First-principles data

Crystal & Space group & Case & Method & Remark & Result & expt. \\
\hline
cubic aluminum nitride & F$\bar{4}$3m & -3% uniaxial strain along [110], other dimensions held & hybrid DFT (HSE06) & - & computed smallest valence-to-conduction band gap at the same k-point 5.708 eV; strain energy per atom 13.40 meV atom⁻¹; σ (uniaxial, tension positive) -13.99 GPa & AlN (F-43m): smallest direct gap = 5.93 eV (film, spectroscopic ellipsometry) \\
CsRbNa$_{4}$Cu$_{2}$S$_{4}$ & Cmmm & - & DFT (r2SCAN) & doubtful: the cell and its end members may not have kept one structure & mixing enthalpy with respect to I4/mmm CsNa$_{2}$CuS$_{2}$ and I4/mmm RbNa$_{2}$CuS$_{2}$ 0.773 meV atom⁻¹ & - \\
Al$_{4}$N$_{3}$P & P$\bar{4}$3m & +2.25% biaxial strain in the (001) plane & N12-SX & - & computed smallest valence-to-conduction band gap at the same k-point 0.566 eV & - \\
TiTaW2 & Pmmm & - & DFT (r2SCAN) & - & formation enthalpy 0.0 eV atom⁻¹ & - \\
HfNH & F$\bar{4}$3m & - & hybrid DFT (HSE06) & - & computed smallest valence-to-conduction band gap at the same k-point 3.306 eV & - \\
MgHf$_{2}$B$_{6}$ & P6/mmm & - & PET-MAD-S 1.6 (machine-learned potential) & - & lowest q = 0 optical phonon frequency ν$_{opt}$ (minus sign if imaginary) 146.2 cm^-1 & - \\
Hf3TiO8 & C2/m & - & vdW-DF-cx & doubtful: it includes the strain energy of another functional's geometry & formation enthalpy -3.6 eV atom⁻¹ & - \\
Y$_{6}$P$_{3}$TeS$_{2}$ & C2/m & - & DFT (r2SCAN) & - & mean bond length at the Te site for 6-fold coordination 3.027 Å; mean bond length at the S site for 6-fold coordination 2.899 Å & - \\
gallium monoxide & P6$_{3}$mc & - & SCAN & - & computed VBM–CBM gap 0.0 eV & - \\
Y$_{2}$Ag$_{2}$Te & P$\bar{6}$m2 & - & hybrid DFT (HSE06) & - & volume per atom 27 Å3/atom & - \\
ordered Mo$_{0.25}$W$_{0.75}$O$_{3}$ & Pm & +1.6% biaxial strain in the (001) plane & DFT (PBEsol) & without LO-TO splitting & ω$_{max}$(Γ) 1006 cm^-1 & - \\
Na$_{2}$MoF$_{5}$ & P4/mmm & - & DFT (PBEsol) & not the ground state; doubtful & direction-averaged hole mass m$_{h}$ (harmonic mean) 2.372 m₀ & - \\